{"formula": "calcite-type InBO3", "sg": "R-3c, rhombohedral", "xc": "HSE06", "calculated direct band gap [eV]": 5.19, "calculated band gap with SOC [eV]": 4.70, "measured": "band gap = 5.3 eV (calcite type, powder)"}
{"formula": "Cu3Fe4AuO8", "sg": "R-3m, rhombohedral", "xc": "PBE0", "maximum magnetic moment on an individual atom [μB]": 4.06, "μ0M [T]": 1.25}
{"formula": "Ca5MgZn8O2N8", "sg": "P63mc", "xc": "r²SCAN", "theoretical density [g/cc]": 4.99, "energy above the convex hull of competing phases [meV per atom]": 30, "cohesive energy of the solid [eV atom⁻¹]": 3.77}
{"formula": "Pt6GaAl (331) surface", "sg": "Fm-3m, cubic", "xc": "r²SCAN", "specific surface energy [J/m^2]": 1.89}
{"formula": "Cs4MgBi2 (100) surface", "sg": "I4/mcm, tetragonal", "xc": "r²SCAN", "specific surface energy [J/m^2]": 0.11}
{"formula": "FeNi6Cu", "sg": "Fm-3m, cubic", "xc": "r²SCAN", "volume [Å³ per atom]": 10.8}
{"formula": "Ca4RuSi", "sg": "Cm, monoclinic", "xc": "r²SCAN", "formation enthalpy [eV atom⁻¹]": -0.26}
{"formula": "MgIr2O4", "sg": "Fd-3m", "case": "(111) surface", "xc": "r²SCAN", "specific surface energy [J/m^2]": 1.44}
{"formula": "TlNbSe3", "sg": "P212121", "case": "temperature: 600, bands: hse06, carriers: electrons, doping: 19", "xc": "AMSET without the carriers' screening of phonons (r²SCAN's bands fitted to HSE06's, with spin-orbit coupling)", "Seebeck coefficient calculated with AMSET at 600 K and an electron concentration of 10¹⁹ cm⁻³ [uV/K]": -422, "peak n-type thermoelectric power factor S²σ at 600 K from AMSET [μW/(cm K²)]": 4.8, "AMSET power factor at 600 K and optimal electron doping along the most favourable axis [μW/(cm K²)]": 12.7, "best-to-worst-axis S²σ ratio at 600 K from AMSET, at the electron concentration that maximizes the best-axis S²σ": 18.2, "zT_max (n-type, 600 K, assumed κ_lat)": 0.25}
{"formula": "Na2Cu3(SeO3)4", "sg": "P-1", "xc": "r²SCAN+U", "remark": "the magnetic order is undecided", "magnetic moment [μ_B/atom]": 0.05}
{"formula": "perovskite-type RbNbO3", "sg": "Amm2", "xc": "r²SCAN", "volume [Å³ per atom]": 13.8, "measured": "volume = 13.63 Å³/atom (300 K, diffraction)"}
{"formula": "NaMgBrCl2", "sg": "Pnma, orthorhombic", "xc": "r²SCAN", "shear modulus G [GPa]": 18, "E-modulus [GPa]": 47}